DFT results

At the r2SCAN meta-GGA level, Zr2Te3(010) surface in C2/m shows a work function of 4.3 eV.

At the r2SCAN meta-GGA level, the (111) surface of Zr3TiO8 in P1 shows a specific surface energy of 1.3 J m-2.

At the r2SCAN meta-GGA level, Rh3Se8 in R-3 shows a shear elastic modulus of 54 GPa and a Young's modulus of 135 GPa.

At the r2SCAN+rVV10 level, wurtzite CdS in P63mc shows a net magnetization of 0.0 μB per atom.

At the r2SCAN+rVV10 level, Pd2AsSe in P-6m2 shows an unscreened plasma frequency along a of 5.40 eV, an ω_p,b of 5.40 eV, an ω_p (E ∥ c) of 5.85 eV and a plasma frequency maximized over polarization directions of 5.85 eV.

According to r2SCAN+rVV10, Ca2YAu3 in Cmcm has a cell volume per atom of 24 A^3/atom.

At the r2SCAN meta-GGA level, Sr3CdIrO6 in R-3c (remark: the magnetic order is undecided) shows a largest atomic magnetic moment of 0.46 μB, a μ_0M of 0.07 T and an energetic preference for ferromagnetism over the lowest-lying alternative ordering of 5 meV per magnetic atom.

At the r2SCAN meta-GGA level, Ca2Ru3O8 in C2/m shows a largest atomic magnetic moment of 1.18 μB, a μ_0M of 0.00 T and an energetic preference for ferromagnetism over the lowest-lying alternative ordering of -54 meV per magnetic atom.

According to Boltzmann equation in r2SCAN, Bi4Ta2O11 in P-1 has a wave-like tunneling fraction of the lattice thermal conductivity at 300 K from the Boltzmann transport equation with r2SCAN of 50.02 %, a ratio of maximum to minimum directional lattice thermal conductivity at 300 K from the Boltzmann transport equation with the r2SCAN functional of 1.61, a minimum principal component of κ_ph(300 K) from the BTE at the r²SCAN level of 1.20 W m-1 K-1, a ⟨Γ/ω⟩ (phonon BTE, r2SCAN, 300 K) of 6.02 % and a r2SCAN direction-averaged lattice thermal conductivity κ_L at 300 K of 1.56 W m-1 K-1.

At the r2SCAN meta-GGA level, Y4IrIn(111) surface in F-43m shows a specific surface energy of 1.1 J m-2.

In the lab, Tl2SnAs2S6 (P-3) shows an optical gap of 1.68 eV (at an unstated temperature, by diffuse reflectance) and a band gap of 1.68 eV (powder, diffuse reflectance). According to HSE06 hybrid DFT, Tl2SnAs2S6 in P-3 has a theoretical smallest direct gap of 1.80 eV and a theoretical band gap with SOC of 1.64 eV.

At the r2SCAN meta-GGA level, Rb3Tl3Bi2 in Cmcm shows a cell volume per atom of 45 A^3/atom.

At the r2SCAN meta-GGA level, KNi2Ga9(10-10) surface in P-62m (spin-restricted) shows a work function of 3.5 eV.

In the lab, Hg2GeSe4 (I-4) shows an optical gap of 1.17 eV (at an unstated temperature, by diffuse reflectance). According to HSE06 hybrid DFT, Hg2GeSe4 in I-4 has a theoretical smallest direct gap of 1.24 eV.

At the r2SCAN meta-GGA level, MgCr2V2S8(110) surface in Imm2 shows a specific surface energy of 0.3 J m-2.

At the r2SCAN meta-GGA level, the (311) surface of ScNi2 in Fd-3m (no spin) shows a specific surface energy of 2.1 J m-2.

According to r2SCAN with independent particles and HSE06's gap, at long wavelengths, Al2SnO4 in Ama2 (gap: HSE06, wavelength: 589, thickness: 500) has a zero-frequency IPA refractive index n(0) of 1.847 and a long-wavelength birefringence in the independent-particle approximation of 0.087.

According to r2SCAN meta-GGA, ZrFe3Si2 in Pmmn (wavelength: 633, thickness: 10) has a CIELAB b* of 2, a CIELAB chroma of 2, a solar absorptance of a flat surface of 45 %, a visible light transmittance of a film 10 nm thick of 24 %, a spectral bandwidth of optical hyperbolicity of 0.00 eV and a difference in reflectivity between polarization directions at a wavelength of 633 nm of 4 points.

According to r2SCAN meta-GGA, Y2ScS3 in P-3m1 has a width of the transparency window above the lowest plasmon of 0.00 eV, a spectral bandwidth of optical hyperbolicity of 0.00 eV, a CIELAB chroma of 36, a lightness L* of 89, an a* value of -5 and a CIELAB b* of 36.

According to r2SCAN meta-GGA, MgRu2P in Cmcm has a heat of formation of -0.5 eV/atom.

At the HSE06+D3 level, SiAs4S7 in P-3m1 shows a cell volume per atom of 19 A^3/atom.

According to r2SCAN+DMFT at 600 K with J = 0.55 eV and a fixed double counting, Mn3AlC in Pm-3m (j: 0.55, double counting: fixed, bands: r2scan, kelvin: 600) has a resistivity change with the assumed scattering rate scaled by 0.1 of 30 % and a κ_el (DMFT, PM phase, T = 600 K) of 10.0 W m-1 K-1.

According to r2SCAN meta-GGA, beta1-Ni3Si has a 300 K resistivity of 8-nm-wide square nanowires from r2SCAN, corrected for spin-orbit interaction where applicable of 61.6 μΩ·cm, a Drude relaxation time at 300 K of 34.7 fs, a Ziman resistivity ρ_e-ph at T = 77 K (r²SCAN plus SOC correction, if any) of 5.07 μΩ·cm, a r2SCAN plasma frequency of 1.97 eV, a temperature coefficient of the phonon-limited resistivity at 300 K (r2SCAN, with any spin-orbit correction) of 0.375 % per K and a ratio of worst-direction to best-direction resistivity in r2SCAN, after any SOC correction of 1.00.

According to perturbation theory for the dielectric response (r2SCAN), sulvanite Cu3NbSe4 has a high-frequency dielectric constant ε_∞ used in the polaron model of 7.18.